Simulation summary

With vdW-DF-cx, we obtain for tetragonal Ga4CuAg (space group P4/mmm) a theoretical bandgap of 0.00 eV.
Calculations on cubic RhAsS (space group P2_13) with hybrid DFT (HSE06) yield a theoretical bandgap of 1.92 eV. Experimentally, RhAsS (phase not stated) has a band gap of 1.2 eV.
Calculations on tetragonal SnAg2MgS4 (space group P-42m) with r²SCANh yield a theoretical bandgap of 1.54 eV.
Calculations on CsCl-type PdLi (space group Pm-3m) with GW (G₀W₀@PBEsol) yield a theoretical bandgap of 0.00 eV.
Calculations on tetragonal MoRb2H4Br2 (space group I4/mmm) with PBEsol+SOC yield a theoretical bandgap of 0.00 eV.
With rev-vdW-DF2, we obtain for Y2ZnIn (space group P4/mmm) a theoretical bandgap of 0.00 eV.
With GLLB-SC, we obtain for hexagonal BN a theoretical bandgap of 7.21 eV. When BN (P63/mmc) is measured, the band gap is 6.4 eV (hexagonal, approximate).
With SCAN, we obtain for trigonal AlCo2Ge2 (space group P-3m1) (biaxially strained by -2% in the (0001) plane) a theoretical bandgap of 0.00 eV.
With r²SCAN+SOC, we obtain for orthorhombic AlV2 (space group Fmmm) a theoretical bandgap of 0.00 eV.
With HISS, we obtain for monoclinic SnSi3 (space group Cm) (lattice parameters set to GeSi3 values) a theoretical bandgap of 0.81 eV.
Calculations on monoclinic V2ZnO6 (space group C2) (shear strain of +3.6% between the [010] and [001] directions) with N12-SX yield a theoretical bandgap of 4.05 eV. When unstrained V2ZnO6 (C2/m) is measured, the band gap is 2.09 eV (powder, diffuse reflectance).
Calculations on tetragonal VZrSi (space group P4/nmm) (lattice parameters set to NbVSi values) with hybrid DFT (HSE06) yield a theoretical bandgap of 0.00 eV.
Calculations on BiP3O4F4 (space group P1) with HSE06+D3(BJ) yield a theoretical bandgap of 4.48 eV.
With hybrid DFT (HSE06), we obtain for monoclinic HgK2Cl4 (space group C2/m) a theoretical bandgap of 3.71 eV.
Calculations on tetragonal Co4Si (space group I4/m) (-1.5% [001] uniaxial strain) with WC yield a theoretical bandgap of 0.00 eV.
With DFT (PBEsol), we obtain for cubic PbSrCs2Cl6 (space group Fm-3m) (lattice parameters set to Cs2SrCdCl6 values) a theoretical bandgap of 3.99 eV.
With hybrid DFT (HSE06), we obtain for hexagonal NbAs2 (space group P6_422) a theoretical bandgap of 0.00 eV. As measured, NbAs2 (C2/m) has a band gap of 0 eV (a metal, no gap).
With HISS, we obtain for orthorhombic CuNiRuTa (space group Pmmm) a theoretical bandgap of 0.00 eV.
With hybrid DFT (HSE06), we obtain for MgCd3In2Bi2 (space group Fmmm) a theoretical bandgap of 0.00 eV.
Calculations on tetragonal In3CuAs2S2 (space group P-4m2) with HSE12s yield a theoretical bandgap of 0.80 eV.
Calculations on trigonal Zr2HfS3Se3 (space group P3m1) with HSE06+D3(BJ) yield a theoretical bandgap of 1.02 eV.
Calculations on orthorhombic SnGaZn2Sr (space group Imm2) with hybrid DFT (HSE06) yield a theoretical bandgap of 0.00 eV.
Calculations on monoclinic Hf3Mg2GeO10 (space group Cm) with DFT (PBEsol) yield a theoretical bandgap of 3.40 eV.
With DFT (PBEsol), we obtain for monoclinic Zn3CdTe4 (space group Pm) a theoretical bandgap of 0.96 eV.